Computed values

[DFT (r2SCAN)] Ti₃C₂Ge MAX phase, ε_biax = -1.6% in the (0001) plane: strain perpendicular to the (0001) plane = 0.882 %
[DFT (r2SCAN)] GeSnO3 (R-3c): ΔH_f = -1.26 eV/atom
[DFT (r2SCAN)] TaRbSCl₄ (C2, No. 5) (remark: without LO-TO splitting): top zone-centre optical mode = 500 cm-1
[DFT-LDA] NaHSe (I4mm, No. 107): ΔH_f = -0.54 eV/atom; vs measured: NaHSe (phase not stated): formation enthalpy -27.8 kcal/mol (298 K)
[WC] NiTi₂ (I4/mmm, No. 139), ε_biax = +2.4% in the (001) plane: calculated VBM–CBM gap = 0.00 eV
[HSE12] Mn₂TaS₆ (C2/m, No. 12): magnetic moment = 0.73 Bohr magnetons per atom
[DFT (PBEsol)] PtPdGe (P6₃mc, No. 186): in-plane ρ_0 × λ (⊥ c) = 10.67 10⁻¹⁶ Ω m², ρλ figure of merit for c-axis transport = 11.53 10⁻¹⁶ Ω m², ν (Hill average) = 0.356, polycrystalline longitudinal sound velocity = 4.309 km s⁻¹, transverse acoustic velocity v_T in polycrystalline form = 2.039 km s⁻¹, Θ_D (elastic) = 273.2 K
[DFT (r2SCAN)] ordered Hf₀.₅Ti₁.₅CN (I4/mmm, No. 139): electrical resistivity at 300 K = 20.2 uOhm cm
[hybrid DFT (HSE06)] CrAl3 (I4/mmm): density of states within about 0.4 eV of the Fermi energy = 0.221 states/eV per atom, maximum local spin moment = 3.461 μB
[MACE-MPA-0 (machine-learned potential)] NiHf (P4/nmm, No. 129): volume = 16.3 Å³/atom
[DFT (r2SCAN)] Li3TaO4 (I-42m): volume = 11.3 Å³/atom; vs measured: Li3TaO4 (C2/c): volume 9.43 Å³/atom (293 K, diffraction)
[DFT (r2SCAN)] Sc₃FeN (Pm3̄m, No. 221) (remark: without LO-TO splitting): top zone-centre optical mode = 454 cm-1
[WC] CuPtMoTi (Pmmm, No. 47): volume = 14.2 Å³/atom
[DFT (r2SCAN)] ordered Mg₀.₇₅Zn₀.₂₅O (C2/m, No. 12), P = 1.5 GPa: volume = 9.3 Å³/atom
[TM] InGe (Fd3̄m, No. 227): ΔH_f = 0.19 eV/atom
[DFT (PBEsol)] ZnNaRbSe₂ (I4̄m2, No. 119): volume = 26.2 Å³/atom
[DFT (r2SCAN)] NiRh₃Mg₄ (R3̄m, No. 166): calculated VBM–CBM gap = 0.00 eV
[rev-vdW-DF2] KRbGeAs2 (Ima2) (remark: doubtful: it includes the strain energy of another functional's geometry): enthalpy of mixing ΔH_mix from the Ibam end members Rb₂GeAs₂ and K₂GeAs₂ = 3.054 meV atom⁻¹
[SevenNet-0+D3(BJ) (machine-learned potential)] BiSbSTe₂ (C2/m, No. 12): volume = 30.1 Å³/atom
[PET-MAD-S 1.6 (machine-learned potential)] alpha-Cu₄Ti: K_0 = 146 GPa
[hybrid DFT (HSE06)] AlTiNb (Imma, No. 74): calculated VBM–CBM gap = 0.00 eV
[hybrid DFT (HSE06)] AlLa₃O (P4/mmm, No. 123) (remark: without LO-TO splitting): top zone-centre optical mode = 321 cm-1
[DFT (PBEsol)] CaSc3 (P-6m2): ΔH_f = 0.12 eV/atom
[WC] InZn₃Eu (I4mm, No. 107): density of states within about 0.2 eV of the Fermi energy = 1.190 states/eV per atom, spin polarisation of the electronic states near the Fermi level = 60.88 %, maximum local spin moment = 6.687 μB
[rMS-RPBEl] SrZnGa4 (P6/mmm): volume = 21.1 Å³/atom
[hybrid DFT (HSE06)] ordered Sn₀.₂₅Ge₀.₅Si₀.₂₅S₂ (P4̄, No. 81), cell parameters taken from SnGe₂SiSe₈: calculated minimum vertical band gap = 3.484 eV
[DFT (r2SCAN)] zinc-blende BP, -2.4% axial strain in the [001] direction: min. optical phonon freq. at Γ (imag. as negative) = 831.1 cm-1, average lattice thermal conductivity at 300 K = 508.5 W/(m K), 300 K lattice thermal conductivity (LTC) transverse to the c axis = 511.0 W/(m K), lattice contribution to the c-axis thermal conductivity at 300 K = 503.6 W/(m K), orientation-averaged phonon thermal conductivity at 300 K for isotopically pure material = 568.0 W/(m K); vs measured: unstrained BP (F-43m): thermal conductivity 490 W/(m K) (295 K, time-domain thermoreflectance), thermal conductivity 350 W/(m K) (300 K); unstrained BP (cubic, F-43m): thermal conductivity 500 W/(m K) (298 K)
[DFT (r2SCAN)] α′-InAg₃, -0.5% axial strain in the [111] direction: density of states within about 0.2 eV of the Fermi energy = 0.290 states/eV per atom, ⟨v_F⟩ = 12.69 10⁵ m/s
[SevenNet-l3i5+D3(BJ) (machine-learned potential)] BiLaO₂I₂ (P4mm, No. 99): min. optical phonon freq. at Γ (imag. as negative) = 44.66 cm-1
[AM05] ZrSeH₂ (R3m, No. 160) (remark: doubtful: the gap is so narrow that the bands may be crossed or inverted): calculated minimum vertical band gap = 0.275 eV
[DFT (PBEsol)] CdZn4S2Te3 (R3m): min. optical phonon freq. at Γ (imag. as negative) = 27.76 cm-1
[PET-MAD-S 1.6 (machine-learned potential)] zinc-blende LaN: volume = 21.5 Å³/atom; vs measured: LaN (Fm-3m): volume 18.30 Å³/atom (diffraction)